With SevenNet-l3i5 (machine-learned potential), we obtain for Sn2GeSi3N8 (Pm) (+1.2% biaxial strain in the (001) plane) an energy difference ΔE with respect to the unstrained lattice of 2.857 meV per atom and a ⟨σ$_∥$⟩ (tension positive) of 2.942 GPa.
Calculations on L10 NiPt (P4/mmm) (spins alternating (110) planes) with PBEsol yield a V/N of 13 Å³/atom.
Calculations on NbZrSi2O8 (I-4m2) (-1.5% biaxial strain in the (110) plane) with PBE (remark: doubtful) yield a DOS near E$_F$ (about ±0.4 eV) of 0.226 states/eV per atom.
With PBEsol, we obtain for 14H-SiC (under uniaxial strain of -1.6% in the [1$\bar{1}$00] direction) an electron effective mass of 0.45 m0. Measurements on unstrained SiC (phase not stated) find an electron mass of 0.6 m_e (mean value).
Calculations on orthorhombic SrSnO$_3$ (Imma) (under uniaxial strain of +0.8% in the [100] direction) with AM05 yield a computed VBM–CBM gap of 1.4 eV. Experiment gives unstrained SrSnO3 (perovskite, Pnma) an optical gap of 4.06 eV.
With RPBE, we obtain for trigonal Al$_2$NP (P3m1) a modulus of rigidity (Hill average) of 56.36 GPa, a VRH-averaged elastic modulus E of 143.1 GPa, a single-crystal elastic constant C11 of 172.1 GPa, a single-crystal elastic constant C12 of 69.28 GPa, a single-crystal elastic constant C13 of 54.05 GPa and a single-crystal elastic constant C33 of 235.0 GPa.
With PBE, we obtain for orthorhombic V$_2$Ni$_3$C$_6$ (Cmmm) a magnetization M of 0.0 μB per atom.
With PET-OMAD-S (machine-learned potential), we obtain for orthorhombic BrNa₂PPb (Cmmm) a lowest ω$_{opt}$(Γ) (< 0 if imaginary) of -35.25 cm⁻¹.
With PBE, we obtain for trigonal Na$_2$AuClBr$_2$ (P3m1) a density ρ of 4.744 g/cm3, a mean distance to the closest neighbouring atom of 2.875 Å, a lattice constant a of 4.259 Å, a unit-cell edge length c of 9.766 Å and a ⟨d⟩ from the Au site to its 6 NNs of 2.883 Å.
With PBEsol, we obtain for Cs3LuBr6 (Fm-3m) a V/N of 44 Å³/atom.
Calculations on rock-salt TiN with PBEsol (remark: without LO-TO splitting) yield a highest-frequency Γ mode without LO–TO splitting of 538 cm⁻¹.
With revPBE+D3(BJ), we obtain for rhombohedral KGaBr$_3$ (R3c) (remark: doubtful: it includes the strain energy of another functional's geometry) a formation energy of -1.4 eV per atom.
Calculations on triclinic SnGe$_5$Si$_{10}$ (P1) with GFN1-xTB (tight binding) yield a computed VBM–CBM gap of 0.2 eV.
Calculations on orthorhombic WMo$_3$Se$_2$Te$_6$ (Imm2) (under +0.75% shear between [001] and [100]) with rVV10 yield an energy difference ΔE with respect to the unstrained lattice of 0.211 meV per atom and a τ$_{shear}$ of 0.354 GPa.
Calculations on trigonal Hf$_3$Ta$_2$S$_6$Se$_4$ (P3m1) ((0001) biaxial strain, ε = -1.2%) with PBE+D3(BJ) yield a V/N of 21 Å³/atom.
Calculations on rhombohedral ScIn$_3$O$_6$ (R32) (R32 chemical order, 50% hetero-pairs) with PBEsol yield an electron effective mass of 0.23 m0.
Calculations on a sheet of CdBr2 with PBE+D3(BJ) (remark: without LO-TO splitting) yield a highest-frequency Γ mode without LO–TO splitting of 176 cm⁻¹.
With PET-OMAD-S (machine-learned potential), we obtain for wurtzite HgSe (P6$_3$mc) a V/N of 29 Å³/atom. In the lab, HgSe (F-43m) shows a volume of 28.15 Å³/atom (diffraction).
Calculations on monoclinic CdZn$_5$O$_6$ (Cm) with BLYP yield a V/N of 14 Å³/atom.
Calculations on rhombohedral AsI$_3$ (R$\bar{3}$) (under uniaxial strain of +1% in the [1$\bar{1}$00] direction) with r²SCAN+D3(BJ) yield a mean transverse normal strain of -0.109 %.
With PBE, we obtain for rhombohedral YCrO$_3$ (R$\bar{3}$c) a formation energy of -2.8 eV per atom.
With rev-vdW-DF2, we obtain for orthorhombic AgNO$_2$ (Imm2) (under uniaxial strain of -1.2% in the [100] direction) a direction-averaged hole mass m$_h$ (harmonic mean) of 1.591 m0, an energy difference ΔE with respect to the unstrained lattice of 0.237 meV per atom and a stress along the uniaxial loading direction (positive for tension) of -0.223 GPa.
Calculations on trigonal Cr$_3$RuCN$_3$ (P3m1) (at the lattice parameters of Mo$_3$RuCN$_3$) with r²SCAN+rVV10 yield a DOS near E$_F$ (about ±0.2 eV) of 0.475 states/eV per atom, a spin polarization P close to the Fermi level of 36.56 % and a highest spin moment of any atom of 1.868 μ_B.
With PET-OMAD-S (machine-learned potential), we obtain for Hf2ZrNb2N5 (I4mm) a formation energy of -1.7 eV per atom.